According to SevenNet-l3i5 (machine-learned potential), ScCuS₂ (P3m1, trigonal) has a volume per atom of 18.3 Å3/atom. Experiment gives it a volume of 18.40 Å³/atom (diffraction).
At the MACE-MPA-0+D3(BJ) (machine-learned potential) level, WMoS₄ (Pmma, orthorhombic) shows a volume per atom of 18.0 Å3/atom.
At the PW91 level, B2 MgAg shows a volume per atom of 18.6 Å3/atom. In the lab, it shows a volume of 18.16 Å³/atom (diffraction).
According to PBEsol, Ti₂NbTa₂C₅ (R3m, rhombohedral) (-1% strain applied along the [0001] axis) has a volume per atom of 10.5 Å3/atom.
According to PBE+D3(BJ), NbPtS4 (P2/m) has a volume per atom of 18.8 Å3/atom.
At the PBE+D3(BJ) level, TaSnTe4 (P3m1) shows a volume per atom of 28.5 Å3/atom.
At the GFN1-xTB (tight binding) level, TiSnPt₂S₈ (C2/m, monoclinic) (biaxially strained by +1.2% in the (001) plane) (remark: doubtful: it relaxed to a cell whose proportions differ from the given one's by over 8%) shows a volume per atom of 19.4 Å3/atom.
According to r2SCAN, MnP-type IrSi (Pnma, orthorhombic) has a volume per atom of 14.2 Å3/atom. Measurements on it find a volume of 13.99 Å³/atom (diffraction).
According to WC, 2H-GaSb has a volume per atom of 28.6 Å3/atom.
At the PBEsol level, LaOCl (P4/nmm, tetragonal) shows a volume per atom of 18.9 Å3/atom. In experiments on it, the volume is 19.46 Å³/atom (diffraction).
According to SevenNet-l3i5 (machine-learned potential), HgZnS₂ (P3m1, trigonal) (-3% strain applied along the [112̄0] axis) has a volume per atom of 23.3 Å3/atom.
According to PBEsol, hexagonal Ni₂In (under 8 GPa) has a volume per atom of 12.9 Å3/atom. Experiment gives Ni2In (P63/mmc) at ambient pressure a volume of 12.97 Å³/atom (diffraction).
At the PBE+D3(BJ) level, AlB3N4 (Pmm2) (at 3 GPa) shows a volume per atom of 9.2 Å3/atom.
According to PBE+D3(BJ), SnPtS₄ (C2/m, monoclinic) (biaxially strained by +3% in the (001) plane) has a volume per atom of 21.4 Å3/atom.
According to r2SCAN, Ir3Si (Pm-3m) has a volume per atom of 13.8 Å3/atom.
According to SCAN, NaICl₂ (R3̄m, rhombohedral) has a volume per atom of 30.1 Å3/atom.
According to LDA, fcc Co has a volume per atom of 10.0 Å3/atom. Experimentally, it has a volume of 11.13 Å³/atom (291 K, diffraction).
According to PW91, CrTiCN (Cm, monoclinic) has a volume per atom of 9.4 Å3/atom.
According to LDA, 1T-TiSe₂ (P3̄m1, trigonal) (under 1.5 GPa) has a volume per atom of 19.2 Å3/atom. As measured, TiSe2 (P-3m1) at ambient pressure has a volume of 21.80 Å³/atom (diffraction).
According to PBEsol, ZrNbCl₆ (Fm3̄m, cubic) has a volume per atom of 29.1 Å3/atom.
According to PET-OMat-S (machine-learned potential), Ag₄InBi (P6̄m2, hexagonal) (under 8 GPa) has a volume per atom of 19.5 Å3/atom.
According to PBEsol, ScBN2 (P-3m1) has a volume per atom of 8.2 Å3/atom.
At the PBE level, Al₁₂PbSn (P4/mmm, tetragonal) (under 6 GPa) shows a volume per atom of 29.4 Å3/atom.
According to PBE, TiSiO₄ (P6₃mc, hexagonal) has a volume per atom of 21.0 Å3/atom.
According to rev-vdW-DF2, Mn2SbP2 (P63/mmc) has a volume per atom of 15.6 Å3/atom.
At the PET-OMat-S (machine-learned potential) level, Rh2NiSn (Fm-3m) shows a volume per atom of 14.8 Å3/atom. Measurements on Rh2NiSn (Fm-3m) find a volume of 14.44 Å³/atom (diffraction).
At the PBE level, PbZnS2 (P3m1) shows a volume per atom of 26.9 Å3/atom.
According to PBEsol+D3(BJ), monoclinic Cu₂SnS₃ has a volume per atom of 19.0 Å3/atom. Measurements on Cu2SnS3 (Cc) find a volume of 20.06 Å³/atom (293 K, diffraction).
At the PBE+D3(BJ) level, zinc-blende InN (biaxially strained by -2% in the (001) plane) shows a volume per atom of 15.8 Å3/atom. Measurements on unstrained InN (P63mc) find a volume of 15.39 Å³/atom (diffraction).
At the PBE+D3(BJ) level, MgCdZn₂Te₄ (Cm, monoclinic) (biaxially strained by +1.5% in the (001) plane) shows a volume per atom of 31.1 Å3/atom.
At the rev-vdW-DF2 level, MgGeO₂ (Cm, monoclinic) shows a volume per atom of 12.1 Å3/atom.
According to GFN1-xTB (tight binding), Ga4PAs3 (Amm2) has a volume per atom of 23.6 Å3/atom.